{"formula": "tetragonal Ta2Si (ditantalum silicide)", "sg": "#140", "case": "constrained to the Ta2Co lattice", "xc": "DFT (PBE)", "calculated band-gap energy [eV]": 0.0, "measured": "unstrained Ta2Si (I4/mcm): band gap 0 eV (metallic, no gap)"}
{"formula": "LiZnC12", "sg": "P6/mmm", "case": "+1.6% biaxial strain in the (11-20) plane", "xc": "DFT (PBEsol)", "calculated band-gap energy [eV]": 0.0}
{"formula": "spinel CdGa2O4", "sg": "Fd-3m", "case": "+2% uniaxial strain along [110], other dimensions held", "xc": "HSE06@PBE", "remark": "doubtful: the k-points may have missed a band edge, or a crossing of bands", "calculated band-gap energy [eV]": 2.8, "measured": "unstrained CdGa2O4 (Fd-3m): band gap 3.5 eV (powder, diffuse reflectance)"}
{"formula": "trigonal In3GaSe3S", "sg": "#156", "case": "under biaxial strain of +1% in the (0001) plane", "xc": "DFT (LDA)", "calculated band-gap energy [eV]": 0.2}
{"formula": "ordered W0.75Mo0.25S2", "case": "two-dimensional structure, uniaxially strained in-plane by +2%, normal to a shortest lattice vector, remaining dimensions unchanged", "xc": "HSE06@PBE", "calculated band-gap energy [eV]": 2.3}
{"formula": "trigonal PtSb2 (platinum diantimonide)", "sg": "#164", "xc": "r2SCAN+D3(BJ)", "calculated band-gap energy [eV]": 0.0, "measured": "PtSb2 (Pa-3): band gap 0.11 eV (10 K)"}
{"formula": "monoclinic InGaScAlO6", "sg": "#8", "case": "+2.4% biaxial strain parallel to (001), zero out-of-plane strain", "xc": "DFT (r2SCAN)", "calculated band-gap energy [eV]": 3.1}
{"formula": "hexagonal NaBaBi", "sg": "#189", "case": "under biaxial strain of +1.5% in the (0001) plane", "xc": "DFT (r2SCAN)", "calculated band-gap energy [eV]": 0.8}
{"formula": "AlBAs2", "case": "sheet", "xc": "GLLB-SC", "calculated band-gap energy [eV]": 2.5}
{"formula": "orthorhombic NbTi3Ge4", "sg": "#47", "xc": "RPBE", "calculated band-gap energy [eV]": 0.0}
{"formula": "orthorhombic ordered Ta0.5Nb0.5C", "sg": "#26", "case": "constrained to the TaNbN2 lattice", "xc": "DFT (r2SCAN)", "calculated band-gap energy [eV]": 0.0}
{"formula": "MoSSe", "sg": "P-6m2", "case": "-1% biaxial strain in the (0001) plane", "xc": "PBE+D3(BJ)", "calculated band-gap energy [eV]": 0.8, "measured": "MoSSe (Janus 1H monolayer, P3m1): optical gap 1.75 eV (monolayer, 77 K, photoluminescence)"}
{"formula": "K2PbSnBr6", "sg": "P4/mmm", "case": "at 0.5 GPa", "xc": "LAK", "calculated band-gap energy [eV]": 1.4}
{"formula": "trigonal Al3PAsSb", "sg": "#156", "case": "[0001]–[11-20] shear strain: +1.5%", "xc": "GW (G0W0@PBE)", "calculated band-gap energy [eV]": 1.0}
{"formula": "orthorhombic Mg3Hg3Zn2Se8", "sg": "#35", "xc": "hybrid DFT (HSE06)", "calculated band-gap energy [eV]": 1.6}
{"formula": "HfV2WN4", "sg": "P3m1", "case": "at 4.5 GPa", "xc": "DFT (PBEsol)", "calculated band-gap energy [eV]": 0.0}
{"formula": "tetragonal RhPd", "sg": "#123", "xc": "revPBE", "calculated band-gap energy [eV]": 0.0}
{"formula": "monoclinic ordered TiSi0.5Ge0.5", "sg": "#10", "case": "-1.2% axial strain in the [100] direction", "xc": "DFT (PBEsol)", "calculated band-gap energy [eV]": 0.0}
{"formula": "LaTa3O9", "sg": "C2/m", "case": "+1% uniaxial strain along [010]", "xc": "rev-vdW-DF2", "calculated band-gap energy [eV]": 2.3, "measured": "unstrained LaTa3O9 (perovskite): band gap 3.87 eV"}
{"formula": "hexagonal CsVI3", "sg": "#194", "case": "AFM stacking of FM (0001) layers", "xc": "DFT (r2SCAN)", "calculated band-gap energy [eV]": 2.2}
{"formula": "monoclinic Ga2Al2As3Bi", "sg": "#6", "case": "uniaxially strained by +1% along [100], zero transverse strain", "xc": "r2SCAN+D3(BJ)", "calculated band-gap energy [eV]": 0.0}
{"formula": "orthorhombic ZrSi2O6", "sg": "#21", "case": "[001]–[100] shear strain: +4.5%", "xc": "DFT (LDA)", "calculated band-gap energy [eV]": 4.8}
{"formula": "orthorhombic WTe2 (tungsten ditelluride)", "sg": "#31", "case": "-3.6% biaxial strain parallel to (001), zero out-of-plane strain", "xc": "rev-vdW-DF2", "calculated band-gap energy [eV]": 0.0, "measured": "WTe2 (1T' monolayer, Pmn21): band gap 0.06 eV (monolayer, film, ARPES)"}
{"formula": "AlTaO4", "sg": "Pbcn", "case": "+2% uniaxial strain along [010]", "xc": "HSE06@PBE", "calculated band-gap energy [eV]": 5.2}